First-principles data

When ScCuAl2 (P4/mmm) is calculated with PET-OMat-S (machine-learned potential), the volume is 16.4 A^3/atom.

We ran r2SCAN meta-GGA on MgZn2O3 (P3m1) (pressurized to 20 GPa) and found that its relative change in volume ΔV/V_0 is -10.43 %.

We ran HSE06+D3(BJ) on N2SeS2O2 (C2/c) (pressurized to 1.5 GPa) and found that its volume is 16.2 A^3/atom.

Measurements on BP (zinc blende, F-43m) find a highest zone-centre phonon of 794 cm⁻¹ (300 K, Raman scattering). We ran r2SCAN meta-GGA on BP (P42/mnm) (remark: without LO-TO splitting) and found that its highest Γ-point phonon frequency is 862 1/cm.

Experiment gives GaSe (P63/mmc) a band gap of 2.0 eV. When beta-GaSe is calculated with r2SCAN+D3(BJ), the computed band gap E_g is 1.43 eV.

When Al3NP2 (P-4m2) (+3% [001] uniaxial strain, lateral dimensions fixed) is calculated with DFT (PBEsol), the strain-induced change in total energy is 5.869 meV/atom and the uniaxial stress (+ tensile, − compressive) is 3.872 GPa.

When Ca2GaIO6 (R3) is calculated with DFT (PBEsol), the static ε_r is 11.3.

We ran HSE06 hybrid DFT on Ca2NiPtN (P4/mmm) and found that its lowest q = 0 optical phonon frequency ν_opt (minus sign if imaginary) is 53.10 1/cm.

When Ni3InSi2 (P6/mmm) is calculated with MGGAC, the DOS within ~0.2 eV of E_F is 0.279 states/eV per atom.

When Ta2WPtSe8 (P3m1) is calculated with rVV10, the DOS within ~0.4 eV of E_F is 0.564 states/eV per atom, the shear modulus (VRH average) is 21.44 GPa, the polycrystalline Young's modulus (Hill) is 55.20 GPa, the stiffness matrix element C11 is 126.7 GPa, the stiffness matrix element C12 is 39.35 GPa and the stiffness matrix element C13 is 14.28 GPa.

In the lab, MgCN2 (R-3m) shows a formation enthalpy of -60.3 kcal/mol (298 K). When MgCN2 (I-42d) is calculated with HSE06 hybrid DFT (remark: doubtful: it includes the strain energy of another functional's geometry), the enthalpy of formation is -0.58 eV/atom.

We ran r2SCAN+SOC on CdPbPAs (R3m) and found that its DOS within ~0.2 eV of E_F is 0.120 states/eV per atom.

We ran MACE-MPA-0+D3(BJ) (machine-learned potential) on GeSbSe3 (R-3) and found that its stiffness matrix element C44 is 5.52 GPa, its highest Γ-point phonon frequency of the simulation cell is 297.1 1/cm and its Hill-averaged Poisson ratio is 0.300.

When Ca2Mn4N2AsP (Amm2) is calculated with DFT (PBEsol) (remark: not the ground state), the bulk modulus K is 161 GPa.

When K3AuO (Pm-3m) is calculated with HSE06 hybrid DFT, the computed direct band gap is 1.564 eV.

We ran WC on quaternary Heusler MnCoNiSn (F-43m) and found that its enthalpy of formation is -0.10 eV/atom.

When Na2HOCl (P21/m) is calculated with SCAN0, the computed band gap E_g is 6.73 eV.

We ran DFT (PBEsol) on TiSnS4 (I-4) and found that its lowest q = 0 optical phonon frequency ν_opt (minus sign if imaginary) is 71.68 1/cm.

When RbRhS2 (R-3m) is calculated with HSE06 hybrid DFT, the computed direct band gap is 2.397 eV.

When Nb4V2Cu3Au (Amm2) is calculated with r2SCAN meta-GGA, the DOS within ~0.4 eV of E_F is 0.649 states/eV per atom and the ΔE_mix vs. I4/mmm Nb2VAu2 and I4/mmm Nb2VCu2 is -1.120 meV/atom.

When MgY2O4 (Imma) is calculated with PET-OMAD-S (machine-learned potential), the lowest q = 0 optical phonon frequency ν_opt (minus sign if imaginary) is 108.8 1/cm, the mean κ_lat (T = 300 K) is 6.096 W m⁻¹ K⁻¹ and the Tr(κ_L)/3 at room temperature with zero isotopic mass variance is 6.105 W m⁻¹ K⁻¹.

When AgCuNi2O4 (P-6m2) is calculated with HSE03, the net magnetic moment μ is 0.25 μ_B/atom.

When CsCl-type RhAl (+2% (111) biaxial strain, out-of-plane dimension fixed) is calculated with DFT-LDA, the DOS within ~0.2 eV of E_F is 0.322 states/eV per atom, the Fermi-surface average of v_F is 5.113 10⁵ m/s, the strain-induced change in total energy is 15.96 meV/atom and the mean biaxial stress (tension positive) is 9.502 GPa.

We ran MACE-MPA-0 (machine-learned potential) on TiAg3S4 (P-43m) and found that its bulk modulus K is 18 GPa.

When GaGeP (P3m1) is calculated with Hartree-Fock+SOC, the computed band gap E_g is 6.52 eV.

We ran BEEF-vdW on MgZn5O6 (C222) (remark: doubtful: it includes the strain energy of another functional's geometry) and found that its enthalpy of formation is -1.68 eV/atom.

We ran r2SCAN meta-GGA on La2Cu2I (P-6m2) and found that its computed band gap E_g is 0.00 eV.

When BaSrInGaAl2 (Imm2) is calculated with DFT (PBEsol), the bulk modulus K is 35 GPa.

We ran DFT (PBEsol) on CsCuCl2 (P4/nmm) and found that its lowest q = 0 optical phonon frequency ν_opt (minus sign if imaginary) is -45.33 1/cm, its mean high-frequency relative permittivity is 3.715 and its direction-averaged n(0) is 1.927.

When Pb3CdSn2Te6 (Amm2) is calculated with r2SCAN meta-GGA, the enthalpy of formation is -0.40 eV/atom.

When MgPtCuIn (F-43m) is calculated with WC, the DOS within ~0.2 eV of E_F is 0.295 states/eV per atom and the Fermi-surface average of v_F is 11.25 10⁵ m/s.

When Nb4N5 (I4/m) (biaxially strained by +1.6% in the (001) plane) is calculated with DFT (PBEsol) (remark: without LO-TO splitting), the highest Γ-point phonon frequency is 633 1/cm.